Calculated properties

1. monoclinic MoO2 in P2_1/c, #14: DFT (PBEsol) ρ_calc 6.53 g/cc, density of states at the Fermi level 0.18 per eV per atom [lab value: density = 6.34 g/cm³ (monoclinic)]
2. Mn5Se4S in R-3m, #166: r²SCAN+rVV10 largest site-resolved magnetic moment 4.34 μB, saturation magnetization 0.00 T, energy of the lowest non-ferromagnetic order relative to the ferromagnetic state -106 meV per magnetic atom
3. Sc3P in Pnma, #62: DFT (PBE) minimum plasma frequency over all directions 1.04 eV, plasma frequency maximized over polarization directions 1.22 eV, rms Fermi velocity 1.21 10⁵ m/s, electron mean free path–resistivity product λρ_0 48.6 10⁻¹⁶ Ω m², ρ × λ (best axis) 43.8 10⁻¹⁶ Ω m², resistivity–mean free path product along the least favorable axis 56.3 10⁻¹⁶ Ω m²
4. B2 YCu, wavelength: 555, thickness: 10: DFT (PBEsol) smallest principal plasma frequency ħω_p 5.23 eV, intermediate-to-maximum principal plasma frequency ratio 1, reflectance at 555 nm 43 %, localized surface plasmon resonance quality factor −ε_1/ε_2 at 555 nm 0.08, CIE L* 71, a* -1
5. CsBiO2 in C2/c, #15: r2SCAN meta-GGA electron effective mass 0.99 m0
6. Li4UO5 in I4/m, #87: DD-r²SCANH with spin-orbit coupling energy by which the lowest direct gap exceeds the band gap with the DD-r2SCANH functional 0.11 eV
7. CaCdPI in P63mc, gap: HSE06, wavelength: 589, thickness: 500: r²SCAN with independent particles and HSE06's gap spread in the absorption edge across light polarizations 0.51 eV, α at λ = 589 nm 0.00 per μm, theoretical maximum solar cell efficiency for a film 500 nm thick 16.2 %, independent-particle electronic dielectric constant 6.34
8. TiW2Al8 in C2/m, #12: DFT (PBE) E_form -0.22 eV atom⁻¹
9. Cs2Ag6Cl in P-3, #147, spin-paired calculation: vdW-DF3-opt2 ρ_calc 5.87 g/cc, density of states at the Fermi level 0.271 per eV per atom
10. Mg3As2 in I-42d: r²SCAN+rVV10 cell volume per atom 23.6 A^3/atom [lab value: Mg3As2 (Pn-3m): volume = 22.70 Å³/atom (diffraction)]
11. AgZn2InSe4 in I-4, #82: r2SCAN meta-GGA Fröhlich polaron coupling constant α_e of conduction-band electrons 0.29, electron Fröhlich polaron binding energy E_pol 7.8 meV, dimensionless Fröhlich parameter α (holes) 0.72, large hole polaron binding energy 19.4 meV, mean LO-phonon energy E_LO 27 meV, clamped-ion dielectric constant ε_∞ for polaron modeling 7.34
12. LiMnTe2 in P4/mmm: r2SCAN meta-GGA cell volume per atom 23.5 A^3/atom
13. Rb3NbTe4 in P-42_1c, #114: r²SCAN, of the electrons alone, at long wavelengths birefringence δ 0.008, index of refraction 2.204
14. MgCu2Al in P6_3/mmc, #194: r2SCAN meta-GGA total magnetic moment per atom 0.00 μB per atom
15. ThPd5 in P-62m, #189: r2SCAN meta-GGA ρ_calc 12.14 g/cc, energy relative to competing phases 10 meV per atom, cohesive energy (E_coh) 5.10 eV atom⁻¹, density of states at the Fermi level 0.27 per eV per atom
16. Ga2SnO4 in Ama2, #40: HSE06 hybrid DFT calculated energy gap 4.17 eV